First-principles data

With DFT-r2SCAN, we obtain for K2HgGeSe4 in I-42m a reaction energy ΔE_rxn for decomposition releasing Se(s) of 0.56 eV per Se atom and a first-stage gravimetric selenium release capacity of 17.8 %.

Calculations on Ca5Re2N6 in C2/c with DFT-r2SCAN yield a volume of 15.6 Å^3/atom.

Calculations on Nd2NiMnO6 in P21/c with r²SCAN+U (remark: 4f moments left out) yield a maximum local magnetic moment of 2.73 μB, a Js of 0.51 T and a magnetic energy difference ΔE = E_other − EFM (lowest-energy other order) of 26 meV per magnetic atom.

When B2O3 (Cmc21) is measured, the density is 3.11 g/cm³ (B2O3-II). When B2O3 (phase not stated) is measured, the cohesive energy is 3145.7 kJ/mol (298 K, enthalpy of atomisation at 298.15 K). Calculations on beta-B2O3 in Cmc21 with DFT-r2SCAN yield a density ρ of 3.10 g cm⁻³, a ΔE vs. competing phases of 11 meV atom⁻¹ and a cohesion energy of 6.71 eV per atom.

With DFT-r2SCAN, we obtain for KAu4Sn6 in Fddd a modulus of rigidity of 24 GPa and a modulus of elasticity in tension of 65 GPa.

Calculations on a (11-1)-oriented surface of Fe₈Co₂Cu in C2/m, monoclinic with DFT-r2SCAN yield a work function φ of 3.86 eV.

With r²SCAN+rVV10, we obtain for Rb₂Pb₂O₃ in I2₁3, cubic a modulus of rigidity of 14 GPa and a modulus of elasticity in tension of 35 GPa.

With diffusion Monte Carlo on cohesion (with LDA's fixed nodes), we obtain for C2A in Ima2, orthorhombic a DMC cohesive energy of 6.05 eV per atom.

With r²SCAN+U, we obtain for BaSr4O5 in R-3m a density ρ of 5.25 g cm⁻³ and a ΔE vs. competing phases of 14 meV atom⁻¹.

With DFT-r2SCAN, we obtain for TaSiAs in P4/nmm a modulus of rigidity of 109 GPa and a modulus of elasticity in tension of 269 GPa.

As measured, Co2MnGa (Fm-3m) has a band gap of 0 eV (a metal, no gap). Calculations on Heusler Co₂MnGa (j: 0.61, double counting: fixed, bands: r2scan, kelvin: 600) with r²SCAN+DMFT at 600 K with J = 0.61 eV and a fixed double counting, paramagnetic yield a paramagnetic DMFT band gap of 0.0 eV.

Calculations on SrV₂H₆ in P6/mmm, hexagonal with the RPA on formation and cohesion (on r²SCAN's orbitals) yield a random-phase-approximation (RPA) formation energy of -0.27 eV per atom.

Calculations on CaSb₂Te₄ in R-3m, rhombohedral with r²SCAN+rVV10 yield a modulus of rigidity of 20 GPa and a modulus of elasticity in tension of 50 GPa.

With DFT-r2SCAN, we obtain for ordered Mg₀.₂₅Cd₀.₇₅S in P-43m, cubic a magnetic moment per atom of 0.00 Bohr magnetons per atom.

With DFT-r2SCAN, we obtain for a (10-13)-oriented surface of ScHf₂N₃ in P-3m1, trigonal a surface energy of 1.96 J m-2.

With G0W0 from HSE06, we obtain for KPrSiS4 in P21 (remark: 4f levels left out) a minimum direct energy gap Eg from HSE06-based G₀W₀ of 4.85 eV and an Eg^dir − Eg (HSE06+G0W0) of 0.06 eV.

Calculations on NaMnSi₂O₆ clinopyroxene with r²SCAN+U yield a magnetic moment per atom of 0.40 Bohr magnetons per atom.

Calculations on a (112)-oriented surface of CuTaF₆ in P4₂/mcm, tetragonal with r²SCAN+rVV10 yield a surface energy of 0.27 J m-2.

Calculations on ZnCr₂F₁₂ in P-1, triclinic with r²SCAN+rVV10 yield a formation energy per atom of -2.49 eV per atom.

With r²SCAN+rVV10, we obtain for RbSeS₄ in P-1, triclinic a bulk elastic modulus of 14 GPa.

With DFT-r2SCAN, we obtain for Rb₃Mg₂H₇ in I4/mmm, tetragonal a modulus of rigidity of 18 GPa and a modulus of elasticity in tension of 44 GPa.

With DFT-r2SCAN, we obtain for ζ-dimanganese nitride in Pbcn, orthorhombic (remark: not an altermagnet) a degree of spin polarisation of a current flowing in the best direction of 0.00 %, a max. AM spin splitting of 0.00 eV and a mean altermagnetic band splitting of 0.000 eV.

With DFT-PBEsol, we obtain for CoIr₃ in I4/mmm, tetragonal a density ρ of 20.03 g cm⁻³, a ΔE vs. competing phases of 6 meV atom⁻¹ and a DOS at EF of 1.21 per eV per atom.

With DFT-r2SCAN, we obtain for α-barium aluminum pentafluoride a formation energy per atom of -4.07 eV per atom.

Calculations on strontium nickel molybdate in I4/m, tetragonal with r²SCAN+U yield a modulus of rigidity of 61 GPa and a modulus of elasticity in tension of 160 GPa.

Calculations on a (100)-oriented surface of Ta₆Co₁₆Ge₇ in Fm-3m, cubic with DFT-r2SCAN yield a work function φ of 4.81 eV.

With a photovoltaic cell's simulation (drift-diffusion, with HSE06's gap and AMSET on r²SCAN's bands), we obtain for SbSe₂ in C2/m, monoclinic a ηPV (405 nm laser illumination) of 18.5 %, a fill factor under 405 nm laser illumination of 78 %, a short-circuit responsivity under a 405 nm laser of 327 mA/W and a Voc (405 nm laser) of 0.73 V.

Calculations on Ca₂NiTeO₆ in P2₁/c, monoclinic with r²SCAN+U yield a maximum local magnetic moment of 1.71 μB, a Js of 0.00 T and a magnetic energy difference ΔE = E_other − EFM (lowest-energy other order) of -5 meV per magnetic atom.

Calculations on Ca₅Al₂Bi₆ in Pbam, orthorhombic with DFT-r2SCAN yield a volume of 31.0 Å^3/atom.

Calculations on a (10-11)-oriented surface of boron subarsenide in R-3m, rhombohedral with DFT-r2SCAN yield an E_vac − E_VBM of 5.91 eV.

Experiment gives CaCo4(TeO3)4Cl2 (C2/c) a volume of 15.96 Å³/atom (296 K, diffraction). With HSE06+D3, we obtain for CaCo₄(TeO₃)₄Cl₂ in C2/c, monoclinic a volume of 15.3 Å^3/atom.

Calculations on Mn₂Al₅ in P6₃/mmc, hexagonal with DFT-r2SCAN yield a bulk elastic modulus of 103 GPa.